compound	space group	system	theory	remark	result	measured
PrLuSe3	Cmcm, orthorhombic	-	PBE+D3	-	V/N 25.7 Å³/atom	volume = 25.67 Å³/atom (193 K, diffraction)
cubic spinel Ge3N4	-	-	PBE+D3	-	G (polycrystalline average) 164 GPa; tensile modulus (isotropic) 396 GPa; aggregate Poisson's ratio 0.206; c11 366 GPa; c12 154 GPa; c13 154 GPa	shear modulus = 141 GPa (γ, spinel, nanoindentation)
2H-MoSe2	P63/mmc	-	AM05	it relaxed far from the starting structure	length of lattice vector a 3.265 Å; c-axis length 23.631 Å	a = 3.288 Å (2H)
Td-WTe2	-	-	GGA-PBEsol	-	length of lattice vector a 3.452 Å; unit-cell edge length b 6.250 Å; c-axis length 14.280 Å	a = 6.282, b = 3.496 Å (orthorhombic Td, (literature setting, quoted experimental lattice constant, on the paper's own axes)
perovskite NdScO3	-	-	RPBE	-	high-frequency relative permittivity 4.86	-
beta-K3AlF6	-	-	revPBE	-	V/N 17.1 Å³/atom	-
rhombohedral Zn2GeO4	-	-	HSE06+D3	-	computed min. direct gap 4.13 eV	band gap = 4.6 eV (willemite)
Ag5SbS4	Cmc21	-	GGA-PBEsol	-	computed min. direct gap 0.63 eV	band gap = 1.62 eV (stephanite, powder, diffuse reflectance spectroscopy)
CdI2-type ZrSe2	-	-	GGA-PBE	the highest polar mode's	ωTO(Γ) 241 cm^-1	-
InSb	-	-	HSE06+D3	of the electrons alone, at long wavelengths	refractive index 3.62; birefringence 0.000	refractive index = 3.95 (2e+16 carriers per cm³, at 10060 nm, 298 K)
LiF	-	-	PET-OMat, harmonic, on a structure that the potential relaxed and DFT didn't	without LO-TO splitting	maximum zone-center phonon frequency (no LO-TO splitting) 255 cm^-1	highest zone-centre phonon = 305.2 cm⁻¹
rhombohedral CsGeCl3	-	-	optB86b-vdW	-	length of lattice vector a 7.552 Å; c-axis length 9.337 Å	-
Bi2ZnB2O7	Pba2, orthorhombic	r2SCAN-optimized structure	DD-r²SCANH with spin-orbit coupling	-	computed bandgap energy 4.27 eV	Bi2ZnB2O7 (phase not stated): band gap = 3.03 eV
Sr2CuO2Br2	I4/mmm, tetragonal	-	r²SCAN+D3	-	formation enthalpy -2.22 eV per atom	-
Pd2ZrGa	Fm-3m, cubic	-	rVV10	-	length of lattice vector a 6.506 Å	a = 6.375 Å (polycrystal, powder XRD)
CrB-type HfPt	-	-	GGA-PBE	-	V/N 18.9 Å³/atom	HfPt (Pm-3m): volume = 16.85 Å³/atom (diffraction)